compound; symmetry; case; functional; remark; computed VBM–CBM gap [eV]; experimental value
Sn2GeSi; P-4m2; -0.5% biaxial strain in the (001) plane; DFT-LDA; -; 0.00; -
ilmenite-type zinc metagermanate; R3̄; -; r2SCAN+rVV10; -; 3.22; -
Al₃BN₄; P4̄3m; pressure: 4.5 GPa; r2SCAN+D4; -; 3.99; -
TiMoGeC3; P3m1; -1.6% biaxial strain in the (0001) plane; HISS; -; 0.00; -
MnP-type vanadium monosulfide; -; +0.5% (001) biaxial strain; HSE06 hybrid DFT; -; 0.00; -
ZnIn2O2Se2; C2; -; DFT-LDA; -; 0.00; -
KRbIn₂As₂O; Cm; applied [010]–[100] shear of +2.25%; r2SCANh; -; 1.69; -
Ti₃Fe₂Zn; P4/mmm; -; WC; -; 0.00; -
HfSn3S8; P-3m1; -; rVV10; -; 0.43; -
Heusler MnCo₂Sn; -; -3% (001) biaxial strain; r2SCAN meta-GGA; -; 0.00; -
Ba₂ZrPtO₆; Fm3̄m; -; HSE06 hybrid DFT; -; 3.27; -
Sr₄GeSe₅; I4; -; r2SCAN meta-GGA; -; 2.74; -
Be₄CdTe₅; I4̄m2; -1.6% [001] uniaxial strain; r2SCAN+rVV10; -; 2.01; -
SO2; Pmc21; -; HSE06+D3(BJ); -; 6.10; -
scheelite lutetium orthovanadate; -; -; r2SCAN meta-GGA; -; 2.94; LuVO4 (I41/amd): band gap 3.79 eV (normal-incidence reflectance maximum)
ScBiO₄; Cmmm; -; r2SCAN meta-GGA; -; 0.65; -
ZrNb₃C₂P₂; P3m1; -; r2SCAN meta-GGA; -; 0.00; -
calcium disulfide; Immm; -; PBE0-1/3; -; 2.58; -
La₄O₄TeS; Cmmm; +1.6% (100) biaxial strain; r2SCAN+D4; -; 2.72; -
MgScNi4; F-43m; -; DFT (PBEsol); -; 0.00; -
Pb₃ZnSTe₂Se; Pm; -1.2% [001] uniaxial strain; HSE06 hybrid DFT; -; 1.21; -
Sr₂Ca₂Zn₂P₂BiSb; Cm; -; CAM-B3LYP+SOC; -; 2.86; -
barium diselenide; I4/mcm; keeping the CaSe₂ lattice; r2SCAN meta-GGA; -; 1.22; -
SrLaAsS; R3m; applied [112̄0]–[0001] shear of +1.8%; vdW-DF-cx; -; 0.60; -
Ca₃W₂N₆; I4/mmm; -3.6% (001) biaxial strain; HSE06 hybrid DFT; -; 0.00; -
RbLiZnSe₂; I4̄m2; -; mBJ; -; 3.30; -
In4Ga3AlSb8; P-4m2; -; evGW@r2SCAN; -; 0.69; -
Mo₂STe₃; P3̄m1; -; BEEF-vdW; doubtful: so small a gap may close between the k-points; 0.06; -
BeHgMgTe3; Imm2; -; DFT-LDA; -; 0.95; -
Ta₂Nb₃V; R3̄m; -; HSE06 hybrid DFT; -; 0.00; -
MgHgZn₂Te₄; P3m1; -2% (0001) biaxial strain; HSE06 hybrid DFT; -; 1.29; -
VIr; I4₁/amd; -; HISS; -; 0.00; -